First-principles data

Q: What does GFN1-xTB (tight binding) give for ordered Sn0.2Ge0.4Si0.4 (Cm, No. 8)?
A: The volume is 25 Å³/atom.

Task: estimate the PBE result for Fe3Mn (P-6m2, No. 187).
Answer: volume 10 Å³/atom

Q: What does r²SCAN give for C2HfSi (R3m, No. 160)?
A: The volume is 13 Å³/atom.

Task: estimate the SCAN result for CaP2Zn2 (P-3m1, No. 164) (under biaxial strain of +1% in the (0001) plane).
Answer: volume 19 Å³/atom
When unstrained CaP2Zn2 (P-3m1) is measured, the volume is 19.31 Å³/atom (diffraction).

Task: estimate the PBE result for Ni (Im-3m).
Answer: volume 11 Å³/atom
When Ni (Fm-3m) is measured, the volume is 10.94 Å³/atom (293 K, diffraction).

Q: What does PET-OMat-S (machine-learned potential) give for Mn3TlZn2 (P4/mmm, No. 123)?
A: The volume is 16 Å³/atom.

Q: What does LDA give for CuCd (Pm-3m)?
A: The volume is 15 Å³/atom.

Task: estimate the MACE-MPA-0 (machine-learned potential) result for chalcopyrite As2CdGe.
Answer: volume 26 Å³/atom

Task: estimate the PET-OMat-S (machine-learned potential) result for CoPdSi2 (P21).
Answer: volume 13 Å³/atom

Q: What does PBE give for delta-ZrH2 (Fm-3m)?
A: The volume is 9 Å³/atom.
Experiment gives ZrH2 (I4/mmm) a volume of 9.25 Å³/atom (diffraction).

Task: estimate the GFN1-xTB (tight binding) result for ordered MoS1.75Se0.25 (P3m1, No. 156) (pressure: 1 GPa) (remark: doubtful: it relaxed to a cell whose proportions differ from the given one's by over 8%).
Answer: volume 18 Å³/atom

Q: What does PBEsol give for La3Ni4Si4 (Immm) (-0.5% biaxial strain in the (001) plane)?
A: The volume is 18 Å³/atom.

Task: estimate the EAM (force field) result for TiW4 (Fmmm, No. 69) (under biaxial strain of -1.6% in the (001) plane).
Answer: volume 16 Å³/atom

Q: What does MACE-MPA-0 (machine-learned potential) give for Al2BiO6Y (R32, No. 155)?
A: The volume is 11 Å³/atom.

Task: estimate the PBEsol result for GeSi3 (P-4m2).
Answer: volume 21 Å³/atom

Task: estimate the PBE result for BGaInN3 (P3m1, No. 156).
Answer: volume 11 Å³/atom

Task: estimate the EAM (force field) result for 4H-Ag (P63/mmc, No. 194) (starting from the P63/mmc structure).
Answer: volume 17 Å³/atom
As measured, Ag (P63/mmc) has a volume of 18.04 Å³/atom (diffraction).

Task: estimate the PBEsol result for ordered Hf0.8Ti0.2N (I4/mmm, No. 139) (under biaxial strain of +1% in the (001) plane).
Answer: volume 11 Å³/atom

Q: What does optB86b-vdW give for inverse perovskite Ca3OSn (under biaxial strain of +1.5% in the (001) plane)?
A: The volume is 23 Å³/atom.
As measured, unstrained Ca3OSn (Pm-3m) has a volume of 22.59 Å³/atom (diffraction).

Task: estimate the r²SCAN result for double perovskite Ba2NiO6W.
Answer: volume 13 Å³/atom
In experiments on it, the volume is 13.12 Å³/atom (diffraction).

Task: estimate the PBE result for ordered Hf0.5Zr0.5TaSi2 (Pm, No. 6).
Answer: volume 16 Å³/atom

Task: estimate the PET-OMat-S (machine-learned potential) result for CCo3Fe3Ga2 (P4mm, No. 99) (pressure: 3 GPa).
Answer: volume 11 Å³/atom

Task: estimate the Stillinger-Weber (force field) result for ordered CdSe0.25Te0.75 (Pmm2, No. 25) (under biaxial strain of -3% in the (100) plane).
Answer: volume 31 Å³/atom

Task: estimate the LDA result for Ba2IrO4 (I4/mmm, No. 139) (+3% strain applied along the [100] axis).
Answer: volume 15 Å³/atom